niobium pentachloride (NbCl$_{5}$) in C2/m, No. 12 by HSE06 hybrid DFT -> theoretical band-gap energy 3.29 eV
Ca$_{2}$MgAl$_{3}$ in R$\bar{3}$m, No. 166 by r2SCAN meta-GGA -> solar absorptance α$_{s}$ (flat surface) 33 %, plasmonic figure of merit −ε′/ε″ at 250 nm 1.12, R(250 nm) 61 %, visible light transmittance of a film 10 nm thick 28 %
KCdGeAs2 in P-1 by a fit to the RPA's screening (on r2SCAN's bands) -> inverse range of the dielectric screening 1.17 Å⁻¹
BeThB$_{2}$O$_{6}$ in Pca2$_{1}$, No. 29, no spin by r2SCAN meta-GGA -> V/N 8.7 Å3/atom
InZrS$_{2}$ in R3m, No. 160, compare: mixture by DFT (PBEsol) -> volume calculated with the PBEsol functional 21.44 Å3/atom, E$_{f}$ (PBEsol) -1.186 eV/atom
1T-hafnium disulfide by r2SCAN meta-GGA -> average electron effective mass 0.64 m0
CdIBr in Pmc2$_{1}$, No. 26 by HSE06+D3 -> net magnetic moment μ 0.00 μB/atom
LiHg$_{2}$InTe$_{4}$ in I$\bar{4}$2m, No. 121 by r2SCAN+rVV10 -> lowest optical phonon frequency 23 cm^-1, frequency of the highest optical mode at the Γ point (LO–TO splitting included) 329 cm^-1
K2CaCu3Sb3 in P63/mcm by r2SCAN meta-GGA -> net magnetic moment μ 0.00 μB/atom
LaAsS in Pnma, No. 62 by r2SCAN+D4 -> net magnetic moment μ 0.00 μB/atom
NaGa5Ti2O12 in Pbam by r2SCAN, of the electrons alone, at long wavelengths -> index of refraction 2.019, optical birefringence 0.197
Hg$_{4}$ZrCl$_{6}$ in P$\bar{3}$1m, No. 162 by r2SCAN+rVV10, for the best-conducting or the mean polarisation (remark: above a zero of ε1 at 2.65 eV that is too damped to count) -> energy of the lowest-lying plasmon mode for the most conducting or the mean polarization 15.95 eV
trisulfur dichloride (S$_{3}$Cl$_{2}$) in C2/c, No. 15 by r2SCAN+rVV10 -> net magnetic moment μ 0.00 μB/atom
SrPaPd$_{2}$P$_{2}$ in P$\bar{3}$m1, No. 164 by r2SCAN meta-GGA -> density ρ 8.01 g/cc, cohesive energy per atom 5.01 eV/atom, density of states at the Fermi level 0.163 per eV per atom
CoNi$_{2}$Be$_{2}$Si$_{2}$ in R$\bar{3}$m, No. 166 by DFT (PBEsol) -> V/N 10.3 Å3/atom
LiAl(TeO$_{3}$)$_{2}$ in P2$_{1}$/c, No. 14 by HSE06 hybrid DFT -> theoretical band-gap energy 4.42 eV
lithium peroxide (Li$_{2}$O$_{2}$) in P$\bar{6}$2m, No. 189 by r2SCAN meta-GGA -> m*$_{DOS}$,e 3.13 m0, m*$_{e}$ along the lightest axis 0.28 m0, effective electron mass m$_{n}$* in the direction of largest mass 13.95 m0, energy separation to the next conduction band at the CBM 0.23 eV, hole DOS mass 3.92 m0, minimum eigenvalue of the hole effective-mass tensor 1.38 m0
Li2SnO2 in P21/m by HSE06 hybrid DFT -> theoretical band-gap energy 2.38 eV
ZnAl$_{2}$SiP$_{4}$ in P222$_{1}$, No. 17 by r2SCAN+rVV10 (remark: without LO-TO splitting) -> ω$_{max}$(Γ) 488 cm^-1
bismuth oxyfluoride (BiOF) in Pnma, No. 62 by G0W0 with spin-orbit coupling -> theoretical band-gap energy 4.49 eV; vs experiment: BiOF (P4/nmm): optical gap = 3.67 eV (from a Tauc plot for an indirect gap, at an unstated temperature, by diffuse reflectance, on a powder)
La$_{2}$ZnNiO$_{6}$ in R$\bar{3}$, No. 148 by evGW0 from r2SCAN -> E$_{g}$^dir (evGW₀) 2.49 eV
CaZnSi in P-6m2 by r2SCAN meta-GGA -> formation energy -0.49 eV/atom
GST (Ge$_{2}$Sb$_{2}$Te$_{5}$) in R$\bar{3}$m, No. 166 by r2SCAN+rVV10 -> net magnetic moment μ 0.00 μB/atom
NaCaTaS$_{4}$ in Pnma, No. 62 by r2SCAN+rVV10 with independent particles and HSE06's gap, where absorption reaches 1 per μm -> photon energy at α = 1 × 10⁴ cm⁻¹ 3.51 eV